DFT results

At the DFT-HSE06 level, the point defect Ga_Pt in RhPtCu₂ (#123) (1 out of 8) shows a near-Fermi-level density of states (DOS, window half-width ≈ 0.4 eV) of 0.784 states/eV per atom.
According to PET-OMat-S+D3(BJ) (machine-learned potential), ScCo (#221) has a volume per atom of 14.6 Å³/atom. When ScCo (Pm-3m) is measured, the volume is 15.55 Å³/atom (diffraction).
According to DFT-PBEsol, the (110) surface of TiMnRuSn (F-43m) (4.3 Å film) (remark: doubtful) has a magnetization M of 0.66 μB/atom.
At the DFT-PBEsol level, the Co₂ZnAl₃ (101) surface (#123) (8.2 Å thin film) shows a magnetization M of 0.10 μB/atom.
At the DFT-HSE06 level, the point defect Al_Fe in YFeIrSi₂ (#119) (1 out of 5) shows a substitutional energy of -0.76 eV.
At the DFT-r2SCAN level, the point defect Sr_Ba (4-fold site) in Ba₃YSb₃ (#15) (1 out of 12) shows a substitutional energy of 0.14 eV.
At the DFT-PBEsol level, Ru₃CuAl₆ (#38) (remark: without LO-TO splitting) shows a highest optical phonon frequency at Γ of 411 cm⁻¹.
At the DFT-r2SCAN level, Sn substituting for Sb in Y3Sb2S (P-3m1) (1 in 8) shows a near-Fermi-level density of states (DOS, window half-width ≈ 0.4 eV) of 0.263 states/eV per atom.